## BaIrGeO6 (space group P312)
hybrid DFT (HSE06) results
remark: not the ground state
highest spin magnetic moment among all atomic sites: 1.368 Bohr magnetons

## CuC4N6 (space group P42/mnm, no. 136)
DFT (r2SCAN) results
highest spin magnetic moment among all atomic sites: 0.717 Bohr magnetons
observed: CuC4N6 (Pnnm): ordered moment 1.05 μB (powder, for Cu)

## HfV2SnS8 (space group Pm, no. 6), 2D slab, 1L
HSE06+D3(BJ) results
highest spin magnetic moment among all atomic sites: 1.126 Bohr magnetons

## ReCr2O6 (space group P42/mnm, no. 136)
DFT-PBEsol results
highest spin magnetic moment among all atomic sites: 2.380 Bohr magnetons
observed: ordered moment 1.63 μB (for Cr, 2 K, neutron powder diffraction)

## TiCo2Si, slab cut parallel to the (110) plane, thickness of about 8 Å, with substitution of the outermost Co by Ni
hybrid DFT (HSE06) results
remark: doubtful
highest spin magnetic moment among all atomic sites: 1.512 Bohr magnetons

## VTaO4(001) surface (space group P21/c, no. 14), 5.0 Å thick layer
DFT (r2SCAN) results
highest spin magnetic moment among all atomic sites: 1.545 Bohr magnetons

## GdBiO4(001) surface (space group P21/c, no. 14), 3.9 Å thick layer
hybrid DFT (HSE06) results
highest spin magnetic moment among all atomic sites: 6.912 Bohr magnetons

## Rb2CuCl2Br2(001) surface (space group Cmce, no. 64), 10.7 Å thick layer
DFT (LDA) results
highest spin magnetic moment among all atomic sites: 0.442 Bohr magnetons

## Al6BP7 (space group R3m), neutral Al vacancy (site 6 of 6), 56-atom cell
DFT (LDA) results
highest spin magnetic moment among all atomic sites: 0.271 Bohr magnetons

## M-fergusonite samarium orthoniobate(110) surface, 9.7 Å thick layer
DFT-PBEsol results
highest spin magnetic moment among all atomic sites: 4.920 Bohr magnetons

## rubidium trichloromanganate (space group Pm-3m, no. 221)
DFT (LDA) results
highest spin magnetic moment among all atomic sites: 4.198 Bohr magnetons
observed: RbMnCl3 (phase not stated): ordered moment 3.9 μB (for Mn, 4.2 K, from (100)+(003)+(101) magnetic lines, neutron diffraction)

## AgMn2AsTe4 (space group I-42m, no. 121)
TM results
remark: not the ground state
highest spin magnetic moment among all atomic sites: 4.201 Bohr magnetons

## SrCoSeO6(11-20) surface (space group P312, no. 149), 4.9 Å thick layer
DFT-PBEsol results
highest spin magnetic moment among all atomic sites: 1.784 Bohr magnetons

## TiIrCoSi (space group F-43m, no. 216)
PBEsol+SOC results
remark: not the ground state
highest spin magnetic moment among all atomic sites: 1.448 Bohr magnetons
maximum magnitude of the site-projected orbital moment: 0.018 Bohr magnetons

## KMoPO5Cl(100) surface (space group P4/nmm, no. 129), 6.4 Å thick layer
r2SCAN+rVV10 results
highest spin magnetic moment among all atomic sites: 0.487 Bohr magnetons

## magnesium monosulfide (space group Pmmn, no. 59), Bi_Mg center (site 2 of 2), substitution level 1/24
DFT-PBEsol results
remark: doubtful: the result may have an error that comes from the set-up or the analysis
highest spin magnetic moment among all atomic sites: 0.281 Bohr magnetons